Computed values

Formula & Symmetry & Case & Method & Remark & Volume [Å³/atom] & lab value \\
\hline
body-centered tetragonal zinc(II) oxide & - & +1% [001] uniaxial strain & SevenNet-l3i5 (machine-learned potential) & - & 13.0 & unstrained ZnO (P63mc): volume = 11.90 Å³/atom (293 K, diffraction) \\
HfGeO4 & Pmn21 & - & PBEsol & - & 17.7 & HfGeO4 (I41/a): volume = 10.34 Å³/atom (diffraction) \\
Sc$_{2}$YLaO$_{6}$ & Pm & P = 3 GPa & PBE & - & 13.5 & - \\
Au$_{3}$InO$_{2}$ & Pmma & - & optB88-vdW & doubtful: it relaxed to a cell whose proportions differ from the given one's by over 8% & 19.5 & - \\
GeZnO2 & Pmma & - & rVV10 & - & 15.7 & - \\
BaReO3 & Pm-3m & +1% biaxial strain in the (111) plane & PBE & - & 13.4 & - \\
TiBaO$_{2}$S & P4/mmm & P = 7.5 GPa & PBE+U & - & 15.8 & - \\
InScN2 & P3m1 & - & LDA & - & 14.1 & - \\
cubic germanium monoselenide & - & P = 0.5 GPa & WC & - & 21.4 & GeSe (Pnma) at ambient pressure: volume = 22.57 Å³/atom (diffraction) \\
CdCaO$_{2}$ & P4/mmm & (001)-plane biaxial strain: +3.6% & LDA & - & 13.3 & - \\
Al$_{6}$CuPt$_{2}$ & I4/mmm & (001)-plane biaxial strain: +0.75% & MACE-MPA-0 (machine-learned potential) & - & 17.1 & - \\
Cu$_{2}$SrB$_{2}$O$_{6}$ & I4/mcm & - & PBE & not the ground state & 13.0 & volume = 12.25 Å³/atom (diffraction) \\
Ti$_{2}$SiGe & Pmmm & (001)-plane biaxial strain: +3% & PBE & - & 15.6 & - \\
Cr$_{2}$BiLaO$_{6}$ & R3 & P = 5 GPa & PBE & - & 11.6 & - \\
bismuth(III) oxide (Bi$_{2}$O$_{3}$) & P$\bar{3}$m1 & P = 3 GPa & PBE+D4 & - & 15.3 & Bi2O3 (P-421c) at ambient pressure: volume = 16.91 Å³/atom (diffraction) \\
Be3InPAs2 & P-6m2 & - & r2SCAN & - & 17.1 & - \\
Ti2Si3C5 & R3m & +3% biaxial strain in the (0001) plane & MACE-MPA-0 (machine-learned potential) & - & 12.1 & - \\
face-centered cubic elemental silver & - & - & PBEsol & - & 16.7 & volume = 16.87 Å³/atom (diffraction) \\
Zn$_{2}$SSe & Cm & - & PET-OMAD-S (machine-learned potential) & - & 20.8 & - \\
Al$_{3}$Ag$_{2}$Y & P6/mmm & - & LDA & - & 18.1 & - \\
Mo$_{3}$Si$_{5}$C$_{8}$ & P3m1 & (10$\bar{1}$0)-plane biaxial strain: +1% & LDA & - & 11.1 & - \\
PtMoTi$_{2}$Si$_{4}$ & Pm & (001)-plane biaxial strain: +3% & r2SCAN & - & 14.8 & - \\
HZO (HfZrO$_{4}$) & Pc & +0.5% [100] uniaxial strain & MACE-MPA-0+D3(BJ) (machine-learned potential) & - & 11.9 & - \\
In4Ga3As7 & R3m & -1% biaxial strain in the (0001) plane & r2SCAN & - & 25.6 & - \\